Calculated properties

Ba2TiS3Se (Immm, #71), (010) surface plane, t_film = 4.9 Å by HSE06 hybrid DFT -> ionization energy 5.07 eV
ordered Sr0.5Ca0.5ZnSi (P-3m1, #164) by r2SCAN meta-GGA -> density of states within about 0.2 eV of the Fermi level 0.182 states/eV per atom
ordered CdS0.125Se0.375Te0.5 (P3m1, #156), Cl replacing Se (Cl_Se) (site 2 of 3), site fraction 1/9 by r2SCAN meta-GGA (remark: doubtful) -> theoretical widest gap near the Fermi level 0.429 eV
SrI4 (P-1, #2), neutral interstitial I (I_i), 30-atom simulation cell, I-rich chemical potentials by r2SCAN meta-GGA -> formation energy 0.80 eV
FeGa3 (P4_2/mnm, #136), Zr replacing Ga (Zr_Ga) (2-fold site), site fraction 1/24 by DFT-LDA (remark: doubtful) -> net spin moment of the cell 0.143 μB, largest spin moment on one atom 0.028 μB
Y2CuO4 (Cmce), (110) surface, 12.3 Å film by HSE06 hybrid DFT (remark: doubtful: it includes the strain energy of another functional's geometry) -> surface energy 1.52 J/m²
Cs2ThIBr5 (I4mm, #107) by HSE06 hybrid DFT -> density 4.283 g/cm³, mean distance to the nearest neighbour 3.135 Å, lattice constant a 8.214 Å, lattice constant c 11.77 Å, mean distance from I to its nearest neighbour 3.089 Å, mean distance from Br to its nearest neighbour 2.828 Å
MgIr2Sn2 (P-3m1, #164) by GGA-PBEsol (remark: without LO-TO splitting) -> highest zone-center phonon 301 cm⁻¹
InGa3B4As6Sb2 (P1) by r2SCAN meta-GGA -> volume 19.7 Å³ per atom
W2S3Se (P21/m) by rev-vdW-DF2 -> lattice constant a 5.542 Å, lattice constant b 3.203 Å, lattice constant c 12.64 Å, density 8.037 g/cm³, mean distance to the nearest neighbour 2.436 Å, β of the conventional cell 90.44 °
ordered Si0.5Ge0.3125Sn0.1875 (P3m1, #156) by r2SCAN meta-GGA -> lattice constant a 4.031 Å, lattice constant c 26.65 Å
Hg6TeS5 (P1, #1) by r2SCAN meta-GGA -> electron effective mass 0.52 electron masses
BaCa2Ti2H14 (I4/mmm), neutral H vacancy (2-fold site), 38-atom cell by r2SCAN meta-GGA -> net spin moment of the cell 1 μB, largest spin moment on one atom 0.475 μB
BaAu2Si (I4_1/amd, #141), (110) surface plane, t_film = 9.4 Å by LAK (remark: doubtful: it includes the strain energy of another functional's geometry) -> surface energy 0.35 J/m²
TiS3 (P2_1/m, #11) by HSE06+D3(BJ) -> theoretical widest gap near the Fermi level 1.061 eV, theoretical gap between filled and empty levels 1.061 eV; vs lab value: band gap = 0.9 eV (77 K, photocurrent spectroscopy)
MgZnSiO4 (Imma, #74) by GGA-PBEsol (remark: doubtful) -> hole mass (harmonic mean over directions) 2.280 m_e